When Sr2OsSbO6 in P21/c is calculated with r²SCAN, the largest atomic moment is 1.36 μB, the magnetisation is 0.00 T and the lead of parallel spins over the best other order is -43 meV per magnetic atom.

We ran GGA-PBE on K4SnO4 in #2 and found that its formation energy is -1.5 eV per atom.

When gamma′-Ni3Ga is calculated with GGA-PBE, the density is 8.86 g/cm³, the energy above competing phases is -21 meV/atom, the cohesive energy is 4.51 eV/atom and the states at Fermi level is 0.82 per eV per atom.

When CaMnO3 in #148 is calculated with r2SCAN+rVV10, the largest atomic moment is 2.50 μB, the magnetisation is 0.00 T and the lead of parallel spins over the best other order is -40.3 meV per magnetic atom. In the lab, CaMnO3 (perovskite, Pnma) shows an ordered moment of 2.7 μB (for Mn, 97% of Mn as Mn4+).

When D019 VCo3 in P63/mmc is calculated with GGA-PBE, the magnetic moment is 0.0 μB per atom.

When monoclinic Cu2SiS3 in #9 is calculated with HSE, the calculated band gap is 2.5 eV. When Cu2SiS3 (Cc) is measured, the band gap is 2.56 eV (powder).

We ran r2SCAN+rVV10 on ScNbI7 in #12 and found that its magnetic moment is 0.0 μB per atom.

We ran r2SCAN+rVV10 on UNiBeTe in #11 and found that its formation energy is -0.5 eV per atom.

When Li3Fe2O5 in #2 is calculated with r2SCAN+U, the formation energy is -1.8 eV per atom.

When SrAu3Ge in #129 is calculated with r²SCAN, the bulk modulus is 80 GPa.

We ran r²SCAN on CuNi4O5 in C2/m and found that its calculated least direct gap is 0.99 eV.

When Y4Co2Cu3 in #10 is calculated with r²SCAN, the largest atomic moment is 1.25 μB, the magnetisation is 0.00 T, the size of the spin polarisation at Fermi level is 0.0 % and the lead of parallel spins over the best other order is -7 meV per magnetic atom.

When MnGaB in #65 is calculated with r²SCAN, the density is 6.46 g/cm³ and the states at Fermi level is 0.26 per eV per atom.

When HP-Bi2O3 is calculated with r²SCAN, the density is 9.64 g/cm³, the energy above competing phases is 35 meV/atom and the cohesive energy is 3.87 eV/atom. Experimentally, Bi2O3 (P21/c) has a cohesive energy of 3.61 eV per atom (heats of formation). Experimentally, Bi2O3 (α, P21/c) has a density of 9.2 g/cm³ (directly measured density).

We ran r2SCAN+rVV10 on HfZrI4 in Pmn21 and found that its density is 6.76 g/cm³, its energy above competing phases is 21 meV/atom and its cohesive energy is 4.03 eV/atom.

We ran r2SCAN+U on calcite LuBO3 and found that its formation energy is -3.4 eV per atom.